PET-OMAD-S (machine-learned potential) gives MoZn2Al (P4/mmm) (+1.5% shear strain between [100] and [001]) (remark: without LO-TO splitting) a highest zone-center phonon frequency of 338 cm-1.

HSE06 gives CsRbCd2Bi2 (P4mm) (remark: without LO-TO splitting) a highest zone-center phonon frequency of 126 cm-1.

PBEsol gives GaAl2P3 (P3m1) (at 0.5 GPa) (remark: without LO-TO splitting) a highest zone-center phonon frequency of 444 cm-1.

HSE06+D3 predicts that CuC2N3 (copper(I) dicyanamide) (Cmcm) (remark: without LO-TO splitting) has a highest zone-center phonon frequency of 2495 cm-1. In the lab, it shows a highest zone-centre phonon of 2294 cm⁻¹ (powder, Raman and infrared spectroscopy).

MACE-MPA-0 (machine-learned potential) predicts that Hg2Cd4SeTe5 (P3m1) (remark: without LO-TO splitting) has a highest zone-center phonon frequency of 165 cm-1.

Stillinger-Weber (force field) predicts that CdHg2Zn2S5 (I-4m2) (remark: without LO-TO splitting) has a highest zone-center phonon frequency of 442 cm-1.

HSE06 predicts that KRbIn2As2O (Cm) (+0.75% shear strain between [010] and [100]) (remark: without LO-TO splitting) has a highest zone-center phonon frequency of 591 cm-1.

PET-OMAD-S (machine-learned potential) gives Li2YAlO4 (I-42m) (remark: without LO-TO splitting) a highest zone-center phonon frequency of 698 cm-1.

r2SCAN predicts that BeCd2ZnS4 (R3m) (remark: without LO-TO splitting) has a highest zone-center phonon frequency of 608 cm-1.

rVV10 predicts that Nb3MoS8 (R3m) (-1.5% biaxial strain in the (0001) plane) (remark: without LO-TO splitting) has a highest zone-center phonon frequency of 377 cm-1.

r2SCAN predicts that Cu2ZnSnSe4 (I-42m) (+2% biaxial strain in the (110) plane) (remark: without LO-TO splitting) has a highest zone-center phonon frequency of 222 cm-1. As measured, unstrained Cu2ZnSnSe4 (I-4) has a highest zone-centre phonon of 236 cm⁻¹ (powder, Raman).

PBEsol predicts that In4GaP4As (I-4m2) (at 1 GPa) (remark: without LO-TO splitting) has a highest zone-center phonon frequency of 339 cm-1.

HSE06 predicts that V2Pt3Zn (P4/mmm) (-0.75% uniaxial strain along [001]) (remark: without LO-TO splitting) has a highest zone-center phonon frequency of 314 cm-1.

r2SCAN predicts that chalcostibite CuSbS2 (Pnma) (-2.4% biaxial strain in the (001) plane) (remark: without LO-TO splitting) has a highest zone-center phonon frequency of 353 cm-1. In experiments on CuSbS2 (chalcostibite, Pnma), the highest zone-centre phonon is 335 cm⁻¹ (film, Raman).

r2SCAN gives Cu2CdPbS2Te2 (Fmm2) (at 2 GPa) (remark: without LO-TO splitting) a highest zone-center phonon frequency of 270 cm-1.

PBEsol predicts that PbHgS2 (Pmc2_1) (remark: without LO-TO splitting) has a highest zone-center phonon frequency of 295 cm-1.

LDA predicts that chalcopyrite zinc tin arsenide (remark: without LO-TO splitting) has a highest zone-center phonon frequency of 252 cm-1.

PBEsol predicts that Sc2AuIn (P4/mmm) (at 2 GPa) (remark: doubtful; without LO-TO splitting) has a highest zone-center phonon frequency of 236 cm-1.

vdW-DF2 gives GaIn4As3Bi2 (R3m) (remark: without LO-TO splitting) a highest zone-center phonon frequency of 193 cm-1.

PBEsol gives MgCdS2 (P-4m2) (remark: without LO-TO splitting) a highest zone-center phonon frequency of 364 cm-1.

HSE06 predicts that Ba3NiO4 (R-3c) (-1.2% uniaxial strain along [11-20]) (remark: without LO-TO splitting) has a highest zone-center phonon frequency of 601 cm-1.

r2SCAN gives Mg4Se3Te (Cm) (+1% uniaxial strain along [010], other dimensions held) (remark: without LO-TO splitting) a highest zone-center phonon frequency of 305 cm-1.

PET-MAD-S 1.6+D3(BJ) (machine-learned potential) predicts that MgZnPb2Br8 (C2/m) (-3% uniaxial strain along [010]) (remark: without LO-TO splitting) has a highest zone-center phonon frequency of 241 cm-1.

r2SCAN gives BAl3P3Sb (Amm2) (remark: without LO-TO splitting) a highest zone-center phonon frequency of 587 cm-1.